DFT results

compound & symmetry & case & functional & calculated band gap [eV] & experiment \\
\hline
WSe2 & - & nanosheet & PBE & 1.72 & - \\
Cr2AsSb & P-6m2 & - & PBE & 0.00 & - \\
Sb4S3Se3 & Pmc21 & sheet, 1 layer & PBE0@PBE & 2.27 & Sb4S3Se3 (alloy, Pnma): band gap = 1.33 eV (nanostructure, optical absorption) \\
SrS & - & (110)-oriented film, about 8 Å thick, with tin in place of the outermost strontium & optB88-vdW & 1.05 & - \\
InGaAlAs3 & P3m1 & (11-20) facet, 8.2 Å thick film & r²SCAN+rVV10 & 1.35 & - \\
Ga2AlP3 & I-4m2 & (100) facet, 7.7 Å thick film & HSE06@PBE & 2.00 & - \\
CdHgZn2S4 & P3m1 & (11-20) facet, 3.9 Å thick film & HSE06@PBE & 3.46 & - \\
monoclinic HfO2 & P21/c & (001) surface, 5.3 Å film & HSE06@PBE & 6.03 & bulk HfO2 (monoclinic, P21/c): band gap = 5.7 eV \\
Ca2CdC3N6 & C2/m & - & r²SCAN0 & 5.24 & - \\
BaSrTi2O6 & Fm-3m & - & HSEsol & 3.20 & Ba0.5Sr0.5TiO3 (alloy, Pm-3m): optical gap = 3.05 eV (film, spin-coated at 5500 rpm on Si, annealed at 850 C, Tauc plot from reflectance) \\
LiGaO2 & Pna21 & - & HSE06@PBE & 5.02 & band gap = 5.2 eV \\
CdI2-type VTe2 & - & - & r²SCAN+D3(BJ) & 0.00 & - \\
Mn2NiZn & P4/mmm & (110) facet, 6.2 Å thick film & PBE & 0.00 & - \\
La6TiVO12 & P-62m & - & HSEsol & 0.00 & - \\
ZrTiC2 & Pmmn & (010) facet, 6.8 Å thick film & PBEsol & 0.00 & - \\
SiO2 & - & (0001)-oriented film, about 7 Å thick, with sulfur in place of the outermost oxygen & HSE06@PBE & 4.20 & - \\
β-GaN & - & - & HSE06@PBE & 2.74 & band gap = 3.3 eV (zincblende, 0 K, direct) \\
TiCoCu2 & Pmmm & - & revPBE & 0.00 & - \\
GaAs & - & - & GW (G₀W₀@PBE) & 1.29 & band gap = 1.43 eV (bulk) \\
HfGeO4 & Cmmm & (100) facet, 9.8 Å thick film & HSE06@PBE & 2.19 & - \\
Hf3MoW2N6 & P-62m & - & r2SCAN & 0.00 & - \\
ScN & - & (001) film, about 11 Å thick, with Al for the outermost Sc & PBEsol & 0.19 & - \\
fcc Ru & - & (111) facet, 6.5 Å thick film & revPBE & 0.00 & bulk Ru (phase not stated): band gap = 0 eV (a metal, no gap) \\
Pd & - & (111) facet, 15.7 Å thick film & RPBE & 0.00 & bulk Pd (Fm-3m): band gap = 0 eV (a metal, no gap) \\